When Bi2 K1 O6 Sr1 in Pmn2_1 is calculated with DFT (r2SCAN), the atomic volume is 15 Å³/atom.
We ran DFT (PBE) on B4 Nb1 Sr1 in P6/mmm and found that its atomic volume is 11 Å³/atom.
We ran DFT (r2SCAN) on a (10-10)-oriented surface of In1 La1 Pt2 in P6_3/mmc and found that its E_surf is 1.2 J m-2.
Experimentally, ZnPtF6 (R-3) has a volume of 12.37 Å³/atom (diffraction). We ran DFT (r2SCAN) on ZnPtF6 in R-3 and found that its atomic volume is 12 Å³/atom.
When Nb1 Ni1 O6 Sr2 in R-3 is calculated with DFT (r2SCAN), the heat of formation is -2.7 eV atom⁻¹.
We ran hybrid DFT (HSE06) on In2 O5 P1 in P-1 and found that its computed bandgap energy is 3.5 eV.
When Pd on Pd(100), at 396 K and 0.001 ML/s is calculated with VASP (PBE), the terrace diffusion barrier is 0.737 eV, the log10(island count per cm2) is 12.16, the share of the seed surface remaining bare after 1 ML of growth is 29.7 % and the fraction of atoms intermixed into the seed by exchange is 0.0 %.
When Cu2MgS2 in P41212 is calculated with DFT (r2SCAN), the heat of formation is -0.7 eV atom⁻¹.
We ran DFT (r2SCAN) on Ca5Pd2Ge in Cmcm and found that its computed bandgap energy is 0.0 eV.
We ran DFT (r2SCAN) on VW6Mo2As in P4/nmm and found that its heat of formation is -0.1 eV atom⁻¹.
When ⅔ NH2 + ⅓ CN on Ge(111) at +1% strain is calculated with DFT (PBEsol), the grafting energy is 0.111 eV per site.
When 10^19.8 cm⁻³ Ga-doped Ge–15 at.% Si grown at a temperature of 575 °C is calculated with our DFT code (r²SCAN) (remark: an upper limit), the log10 of the compensating charge concentration in cm⁻³ is 12.
When Ge1 Pt1 Zr1 in F-43m is calculated with DFT (r2SCAN), the ρ_calc is 10.15 g/cm^3, the E_hull (compound itself excluded from the hull) is -222 meV/atom and the E_coh per atom is 6.21 eV atom⁻¹.
We ran DFT (r2SCAN) on interstitial H in ScFe2Si2 in I4/mmm and found that its E_bind (single H interstitial) is -0.57 eV, its effective volume of one added hydrogen atom is 1.8 Å³ and its difference in total cell magnetic moment (with minus without one interstitial H atom) is 0.10 μ_B.
When B4 Fe1 Pr1 in Pbam is calculated with DFT (r2SCAN), the heat of formation is -0.4 eV atom⁻¹.
When Cl1 Se3 W1 in P-1 is calculated with r²SCAN+rVV10, the heat of formation is -0.4 eV atom⁻¹.